[PBE+D3(BJ)] SnCoH3 (Cmcm), -1.5% [001] uniaxial strain: lattice parameter a = 3.253 angstrom, lattice parameter b = 13.18 angstrom, unit-cell parameter c = 4.614 angstrom, ρ_calc = 6.066 g/cm³, average nearest-neighbor distance ⟨d_NN⟩ = 1.480 angstrom, distance from hydrogen to the closest atom in its first coordination shell = 0.924 angstrom
[HSE06] MoWS2Se2 (Pm), (001) in-plane biaxial strain of +2%, no out-of-plane cell relaxation: theoretical smallest direct gap = 1.704 eV [experiment: MoWS2Se2 (alloy, P63/mmc): optical gap = 1.74 eV (nanostructure, UV-Vis absorbance)]
[PBE] GaSn3 (Fm-3m): ρ_calc = 6.847 g/cm³, average nearest-neighbor distance ⟨d_NN⟩ = 3.225 angstrom, lattice parameter a = 7.448 angstrom, ⟨d⟩ from the Sn site to its 8 NNs = 3.225 angstrom
[PBE] Ga3Al3P4As2 (Pmm2): V/N = 21.7 Å^3/atom
[r2SCAN] Ti2CS2 (I4/mmm), under an applied pressure of 4 GPa (remark: doubtful): DOS within ~0.2 eV of E_F = 0.237 states/eV per atom
[PBE+D3(BJ)] FePSe3 (R-3), (0001) in-plane biaxial strain of -1.5%, no out-of-plane cell relaxation (remark: doubtful): DOS within ~0.2 eV of E_F = 0.441 states/eV per atom, E_strained − E_unstrained = 5.339 meV atom⁻¹, average in-plane stress (tensile positive) = -3.310 GPa
[PBE] Ta3Mo3ZnGe (R3), +2.4% uniaxial strain along [0001]: DOS within ~0.2 eV of E_F = 0.827 states/eV per atom, E_strained − E_unstrained = 5.759 meV atom⁻¹, uniaxial stress σ (positive in tension) = 4.694 GPa
[PBEsol] ZnMn (Pm-3m) (remark: not the ground state): DOS within ~0.2 eV of E_F = 0.528 states/eV per atom, average Fermi velocity = 3.428 10⁵ m/s, near-E_F spin polarization = 3.25 %, maximum local spin moment = 3.074 μ_B [experiment: Mn0.50Zn0.50 (alloy, β1, CsCl type, Pm-3m): ordered moment = 3.4 μB (for Mn, canted, total Mn moment, neutron diffraction)]
[PBEsol] TiPbBa2O6 (Pmm2), -2.4% [100] uniaxial strain: E_strained − E_unstrained = 5.338 meV atom⁻¹, uniaxial stress σ (positive in tension) = -4.393 GPa
[PBE] NiFeMn (Cm): DOS within ~0.4 eV of E_F = 1.348 states/eV per atom, maximum local spin moment = 1.920 μ_B
[LDA] Sb4N3F3 (C2/m), under an applied pressure of 12 GPa: V/N = 13.1 Å^3/atom
[PBE] GaAgSeTe (Cc), (001) biaxial strain, ε = -2.4%: reciprocal of the direction-averaged inverse hole effective mass = 0.113 m₀
[MACE-MPA-0 (machine-learned potential)] CaCsBr3 (Pm-3m), keeping the CsPbBr3 lattice: lowest ω_opt(Γ) (< 0 if imaginary) = 12.95 cm-1
[PET-OMAD-S (machine-learned potential)] Ta5As4 (I4/m): ΔE_f = -0.56 eV/atom
[PBE+D3(BJ)] WTaSe4 (P-6m2), -1.5% [11-20] uniaxial strain: V/N = 20.3 Å^3/atom
[PET-OMat-S (machine-learned potential)] CoMn3Si4 (R3), -2% [0001] uniaxial strain: E_strained − E_unstrained = 4.841 meV atom⁻¹, uniaxial stress σ (positive in tension) = -6.870 GPa
[r2SCAN] Nb3HfO8 (Immm), (010) biaxial strain, ε = +2.4%: DOS within ~0.4 eV of E_F = 0.430 states/eV per atom, E_strained − E_unstrained = 22.06 meV atom⁻¹, average in-plane stress (tensile positive) = 12.00 GPa
[PBEsol] Sb2TaNbS8, two-dimensional (2D) nanosheet, under an in-plane biaxial strain of +1%: theoretical VBM–CBM gap = 0.00 eV
[HSE03] rutile MnF2, (001) in-plane biaxial strain of +3.6%, no out-of-plane cell relaxation (remark: not the ground state): maximum local spin moment = 4.658 μ_B [experiment: unstrained MnF2 (rutile, P42/mnm): ordered moment = 5 μB (for Mn)]
[PET-OMat-S (machine-learned potential)] ZrHfSr2O6 (Pmm2), under an applied pressure of 6 GPa: V/N = 13.9 Å^3/atom
[LDA] Ge2SSe (P21/m): reciprocal of the direction-averaged inverse hole effective mass = 0.418 m₀
[PBE+SOC] rocksalt NbN: V/N = 10.8 Å^3/atom [experiment: volume = 10.52 Å³/atom (diffraction)]
[PBE] ZrSiO4 (Pmn2_1): theoretical smallest direct gap = 2.539 eV
[PBEsol] SnO2 (P3221): lattice parameter a = 5.227 angstrom, unit-cell parameter c = 6.257 angstrom, ρ_calc = 5.071 g/cm³, average nearest-neighbor distance ⟨d_NN⟩ = 1.957 angstrom, min. NN distance for Sn = 1.957 angstrom [experiment: SnO2 (tetragonal, hexagonal or orthorhombic): density = 6.95 g/cm³]